{"compound": "barium bismuth vanadium oxide (BaBiVO6)", "space_group": "P3, trigonal", "method": "r2SCAN+U", "total magnetic moment per atom [μ_B/atom]": 0.00}
{"compound": "zirconium copper antimonide (Zr2CuSb3)", "space_group": "P-4m2, tetragonal", "method": "DFT (r2SCAN)", "total magnetic moment per atom [μ_B/atom]": 0.00}
{"compound": "intermetallic BaYGa2 (001)", "space_group": "Pmmn, orthorhombic", "method": "DFT (PBE)", "work function [eV]": 1.99}
{"compound": "BaIn2O4", "space_group": "P21/m", "method": "DFT (r2SCAN)", "atomic volume [Å3/atom]": 16.4, "observed": "BaIn2O4 (P21/c): volume = 14.68 Å³/atom (diffraction)"}
{"compound": "thallium palladium sulfide (TlPd2S3)", "space_group": "P-3m1, trigonal", "method": "r2SCAN+rVV10", "atomic volume [Å3/atom]": 20.8}
{"compound": "CuScO2 doped to 10^19.3 cm⁻³ with magnesium, grown at 1100 °C in 10^−1.5 bar of hydrogen with anion and copper shares of 0.2 and 1 respectively, and subsequently annealed at 925 °C", "method": "VASP (PBEsol)", "remark": "hydrogen from H2 or its compound with the anion, whichever gives it the lower chemical potential", "acceptor level EA [eV]": 0.256}
{"compound": "yttrium copper telluride (YCuTe2)", "space_group": "Pnma, orthorhombic", "method": "DFT (r2SCAN)", "atomic volume [Å3/atom]": 28.4}
{"compound": "erbium copper hydride (ErCuH)", "space_group": "R-3m, rhombohedral", "system": "face: (0 0 1)", "method": "r2SCAN, with faces that a learned potential relaxed and DFT didn't", "formation energy of a 5 nm nanoparticle from MLIP-relaxed slabs (no DFT relaxation) [eV per atom]": -0.254}